DFT results

C18H17N3 (P-1) was studied in r²SCAN, where its non-SOC r2SCAN band gap equals 1.77 eV.
Within r²SCAN, AgW3O9F (Cc, No. 9) is found to have a non-SOC r2SCAN band gap of 1.84 eV.
PaBrCl4 (Pnnm, No. 58) was studied in r²SCAN, where its non-SOC r2SCAN band gap equals 2.72 eV.
Zn2Ti3O8 (P63mc, No. 186) was studied in r²SCAN, where its non-SOC r2SCAN band gap equals 2.73 eV.
Tl2InGaTe4 (I-42m) was studied in r²SCAN, where its non-SOC r2SCAN band gap equals 0.70 eV. Measurements on Tl2InGaTe4 (alloy, I4/mcm) find a band gap of 0.88 eV (photocurrent spectrum).
KRhBeH6 (P312, No. 149) was studied in r²SCAN, where its non-SOC r2SCAN band gap equals 1.98 eV.
Within r²SCAN, CsK3Sb2O5 (Cm, No. 8) is found to have a non-SOC r2SCAN band gap of 3.35 eV.
Cs3(NH3)4F3 (I-43d, No. 220) was studied in r²SCAN, where its non-SOC r2SCAN band gap equals 5.71 eV.